Calculated properties

Task: estimate the LDA result for In2 Zr1 (Fddd).
Answer: formation energy -0.16 eV per atom
When In2 Zr1 (I41/amd) is measured, the formation enthalpy is -114.6 kJ/mol (298 K, drop solution calorimetry in liquid aluminium).

Q: What does HSE06 give for Ba2 S3 Sr1 (Immm)?
A: The formation energy is -2.31 eV per atom.